Calculated properties

monoclinic MgGa$_4$O$_7$ in No. 15 by DFT (PBEsol) → lowest optical phonon at the zone centre (negative if imaginary) 54.33 cm⁻¹, mean electronic relative permittivity 3.506, long-wavelength refractive index (mean over directions) 1.872
tetragonal Sc$_3$Ru$_2$Ga in No. 123 by r2SCAN meta-GGA → density of states within about 0.4 eV of the Fermi level 0.444 states/eV per atom
rhombohedral Ga$_5$PAsSb$_3$ in No. 160, -0.8% (10$\bar{1}$0) biaxial strain by PET-OMAD-S (machine-learned potential) → volume 25.3 Å³ per atom
tetragonal AgCd$_2$GaSe$_4$ in No. 121 by r2SCAN meta-GGA (remark: doubtful) → mean electronic relative permittivity 7.083, long-wavelength refractive index (mean over directions) 2.661
tetragonal NbCu in No. 123 by DFT (PBEsol) → elastic Debye temperature 354.1 K
tetragonal Ca$_4$BiSeSI in No. 119 by r2SCAN meta-GGA → volume 29.6 Å³ per atom
monoclinic CoPt$_3$ in No. 12, +3.6% (001) biaxial strain by HSE06 hybrid DFT (remark: without LO-TO splitting) → highest zone-center phonon frequency 204 cm⁻¹
MgGa2Se4 in R-3m by rVV10 → elastic constant C44 11.17 GPa, Poisson's ratio (Hill average) 0.292
Mg2TiAl in F222 by SCAN (remark: doubtful: it includes the strain energy of another functional's geometry) → energy of mixing from Ti3Al and Mg3Al in the I4/mmm structure 161.7 meV/atom
tetragonal CaZnSi$_3$ in No. 107 by rev-vdW-DF2 → formation energy -0.14 eV per atom
Al5N2P2Sb in R3m, +0.75% uniaxial strain along [11-20] by PET-OMat-S (machine-learned potential) (remark: without LO-TO splitting) → highest zone-center phonon frequency 695 cm⁻¹
ZnAl2O4 spinel in Fd-3m by DFT (PBEsol) → volume 9.5 Å³ per atom [lab value: volume = 9.46 Å³/atom (diffraction)]